Calculated properties

Crystal & Symmetry & experiment & Method & Theoretical minimum direct band gap [eV] \\
\hline
cubic perovskite cesium calcium chloride & #221 & - & SCAN & 6.37 \\
M'-type yttrium tantalate & - & YTaO4 (C2/c): optical gap 5.0 eV (single crystal, absorption edge from Tauc plots of polarized transmittance) & PBE+D3 & 4.47 \\